Calculated properties

At the HSE06 level, Ba$_2$Be$_3$O$_5$ (P321) shows a calculated least direct gap of 4.51 eV.

According to HSE06, CsKGeO$_3$ (C2/m) has a calculated least direct gap of 5.15 eV.

According to HSE06+D3, TlScSe$_2$ (P6$_3$/mmc) has a calculated least direct gap of 1.99 eV and a density of 6.87 g/cm³.

According to HSE06, Na$_2$Po (Fm$\bar{3}$m) has a calculated least direct gap of 1.99 eV.

According to HSE06, K$_3$MoO$_4$(OH) (Cc) has a calculated least direct gap of 5.20 eV.

According to r²SCAN, K$_2$NaInO$_3$ (Cmme) has a calculated least direct gap of 2.25 eV.

At the HSE06 level, BaOsO5 (R32) shows a calculated least direct gap of 3.28 eV.

At the HSE06 level, ScBeAlC$_2$ (P2/m) shows a calculated least direct gap of 0.93 eV.

According to HSE06, pyrochlore WO$_3$ has a calculated least direct gap of 4.27 eV. When WO3 (P21/c) is measured, the smallest direct gap is 3.5 eV (direct optical gap, photoelectrochemical).

At the HSE06+D3 level, monoclinic ScOF shows a calculated least direct gap of 6.62 eV, a density of 3.95 g/cm³ and an energy above competing phases of -24 meV/atom.

At the HSE06 level, AuAlI4 (I-4) shows a calculated least direct gap of 3.42 eV.

According to HSE06+D3, TlAlSe2 (C2/m) has a calculated least direct gap of 2.77 eV, a density of 5.82 g/cm³ and an energy above competing phases of 30 meV/atom.

At the r2SCAN+rVV10 level, ScP (F-43m) shows a calculated least direct gap of 1.88 eV. Experimentally, ScP (Fm-3m) has a band gap of 1.1 eV (p to d gap).

According to HSE06, ScGa$_3$P$_4$ (I$\bar{4}$2m) has a calculated least direct gap of 2.34 eV.

According to HSE06, LiAsSe2 (Cc) has a calculated least direct gap of 1.23 eV. When it is measured, the band gap is 1.11 eV (powder).

At the r²SCAN level, delafossite SmCuO$_2$ (remark: 4f levels left out) shows a calculated least direct gap of 2.84 eV.

At the HSE06 level, RaBa$_3$O$_4$ (Pm$\bar{3}$m) shows a calculated least direct gap of 3.12 eV.

At the HSE06 level, ScGaO$_3$ (P6$_3$/mmc) shows a calculated least direct gap of 4.82 eV.

According to HSE06, HfNF (Fmmm) has a calculated least direct gap of 3.61 eV.

According to HSE06, beta-Ag$_2$CdI$_4$ (I$\bar{4}$) has a calculated least direct gap of 2.86 eV.

According to HSE06, RaAcI$_5$ (P2$_1$/m) has a calculated least direct gap of 3.45 eV.

At the HSE06 level, CaBeZnAs$_2$ (P2/m) shows a calculated least direct gap of 1.24 eV.

According to HSE06, alpha-BaZn$_2$As$_2$ (Pnma) has a calculated least direct gap of 0.78 eV.

According to HSE06, TaCu3Po2Te2 (Cmm2) has a calculated least direct gap of 2.05 eV.